DFT results

| compound | symmetry | case | expt. | method | remark | result |
|---|---|---|---|---|---|---|
| Cu2ScGaO4 | P-3m1 | Ti substituting for Ga, 1 in 4 | - | DFT (PBE) | doubtful: the moment doesn't fit the electron count, so bands are partly filled on this k-mesh | computed largest gap near E_F 1.049 eV; computed highest occupied to lowest unoccupied eigenvalue gap 0.000 eV |
| ordered In₀.₂₅Ga₀.₇₅Se₀.₇₅S₀.₂₅ | #156 | arsenic substituting for selenium (site 1 of 3), 1 in 12 | - | hybrid DFT (HSE06) | - | computed largest gap near E_F 0.970 eV; computed highest occupied to lowest unoccupied eigenvalue gap 0.000 eV |
| GeN₄Si₂ | #74 | neutral germanium vacancy, 28-atom cell | - | PBE0 | - | computed largest gap near E_F 0.443 eV; computed highest occupied to lowest unoccupied eigenvalue gap 0.000 eV; total magnetic moment per cell 3.999 μ_B; maximum atom-resolved spin moment 0.485 μ_B |
| GeSi3O8 | Immm | - | - | DFT (PBE) | - | computed largest gap near E_F 3.519 eV; computed highest occupied to lowest unoccupied eigenvalue gap 3.519 eV |
| AlGa₂O₆Sc | #146 | hafnium substituting for scandium, 1 in 4 | - | DFT (r2SCAN) | - | computed largest gap near E_F 4.636 eV; computed highest occupied to lowest unoccupied eigenvalue gap 0.000 eV |
| ordered Ga₀.₃₇₅Al₀.₆₂₅Sb | #8 | - | - | revPBE+D3(BJ) | - | computed largest gap near E_F 0.503 eV; computed highest occupied to lowest unoccupied eigenvalue gap 0.503 eV |
| ordered AlSe₀.₂₅S₀.₇₅ | #156 | neutral sulfur vacancy (site 2 of 3), 32-atom cell | - | r2SCAN+D3(BJ) | - | computed largest gap near E_F 1.061 eV; computed highest occupied to lowest unoccupied eigenvalue gap 1.061 eV |
| Ge₂SbScTe₅ | #156 | neutral antimony on the scandium site, 36-atom cell | - | DFT (LDA) | - | computed largest gap near E_F 0.306 eV; computed highest occupied to lowest unoccupied eigenvalue gap 0.306 eV |
| AlCuGe₂P₄ | #82 | - | - | DFT (PBE) | - | computed largest gap near E_F 0.809 eV; computed highest occupied to lowest unoccupied eigenvalue gap 0.809 eV |
| SiO2 | P1 | - | SiO2 (amorphous, fused silica): band gap = 8.9 eV | PBE0@PBE | - | computed largest gap near E_F 8.347 eV; computed highest occupied to lowest unoccupied eigenvalue gap 8.347 eV |
| LiBiHf2O6 | R3 | - | - | HSE06@PBE | - | computed largest gap near E_F 4.192 eV; computed highest occupied to lowest unoccupied eigenvalue gap 4.192 eV |
| NiO | #166 | under -3% of biaxial strain in the (0001) plane | unstrained NiO (NaCl type, rhombohedrally distorted, R-3m): ordered moment = 1.8 μB (for Ni); unstrained NiO (R-3m): band gap = 3.5 eV (4 K, optical reflectivity) | PBEsol0 | - | computed largest gap near E_F 5.049 eV; computed highest occupied to lowest unoccupied eigenvalue gap 5.049 eV; maximum atom-resolved spin moment 1.639 μ_B |